At the DFT-LDA level, MnSbSe₂I [C2/m, monoclinic] (ferromagnetically ordered) shows a volume of 25 Å³ per atom. Experiment gives MnSbSe2I (C2/m) a volume of 27.15 Å³/atom (153 K, diffraction).

At the GGA-PBE level, Al₂BiAs [P4̄m2, tetragonal] shows a volume of 28 Å³ per atom.

According to GGA-PBE, SnSi₂O₆ [C222, orthorhombic] (+3% (100) biaxial strain) has a volume of 17 Å³ per atom.

According to GGA-PBE, CuGaF₄ [Cmmm, orthorhombic] has a volume of 13 Å³ per atom.

According to EAM (force field), CoPt2Al [R3m] has a volume of 14 Å³ per atom.

According to PET-OMat-S (machine-learned potential), Pb₄C₃Ge [P4̄m2, tetragonal] has a volume of 22 Å³ per atom.

According to GGA-PBEsol, ZrW₂MoN₄ [P2/m, monoclinic] has a volume of 10 Å³ per atom.

According to PBE+D3(BJ), SnMgO₂ [P4mm, tetragonal] (under an applied pressure of 8 GPa) has a volume of 14 Å³ per atom.

According to GFN1-xTB (tight binding), Al₄PAs₂Sb [Aem2, orthorhombic] has a volume of 22 Å³ per atom.

At the DFT-LDA level, Ge₂BiGaSe₅ [P3m1, trigonal] shows a volume of 22 Å³ per atom.

According to MACE-MPA-0 (machine-learned potential), Fe₃P₂O₁₀ [C2/m, monoclinic] (uniaxial [100] strain of +2%) has a volume of 12 Å³ per atom.

At the GGA-PBE level, NiAs-type manganese monoselenide shows a volume of 19 Å³ per atom. As measured, MnSe (P63mc) has a volume of 24.70 Å³/atom (diffraction).

At the r²SCAN level, copper shows a volume of 11 Å³ per atom. In the lab, it shows a volume of 11.50 Å³/atom (diffraction).

According to PET-OMat-S (machine-learned potential), tin difluoride [P4₁2₁2, tetragonal] (uniaxial [100] strain of -0.8%) has a volume of 19 Å³ per atom. When unstrained SnF2 (P212121) is measured, the volume is 18.11 Å³/atom (diffraction).

According to rev-vdW-DF2, Sn₂GeSe₆ [P3̄1m, trigonal] (-1.2% (0001) biaxial strain) has a volume of 25 Å³ per atom.

At the PET-MAD-S 1.6 (machine-learned potential) level, MoTaAs₃ [C2/m, monoclinic] (uniaxial [100] strain of -0.5%) shows a volume of 18 Å³ per atom.

According to GGA-PBE, indium mononitride (-1.5% (112̄0) biaxial strain) has a volume of 16 Å³ per atom. When unstrained InN (P63mc) is measured, the volume is 15.39 Å³/atom (diffraction).

At the GGA-PBEsol level, Fe2Co3Au3 [P4mm] shows a volume of 13 Å³ per atom.

At the GGA-PBEsol level, cubic hafnium vanadate [Pa3̄, cubic] shows a volume of 17 Å³ per atom. In experiments on it, the volume is 16.77 Å³/atom (diffraction).

According to GFN1-xTB (tight binding), SiGe [I4̄m2, tetragonal] has a volume of 18 Å³ per atom.

According to MACE-MPA-0 (machine-learned potential), CoNiGeSi [Pm, monoclinic] (uniaxial [001] strain of -1%) has a volume of 13 Å³ per atom.

At the GGA-PBEsol level, NbWCo₆ [P6̄m2, hexagonal] (-1.2% (0001) biaxial strain) shows a volume of 11 Å³ per atom.

At the PET-MAD-S 1.6 (machine-learned potential) level, HgZnS₂ [P3m1, trigonal] (uniaxial [0001] strain of +1.6%) shows a volume of 23 Å³ per atom.

At the GGA-PBEsol level, Li₇TaAs₄ [C2/c, monoclinic] shows a volume of 18 Å³ per atom.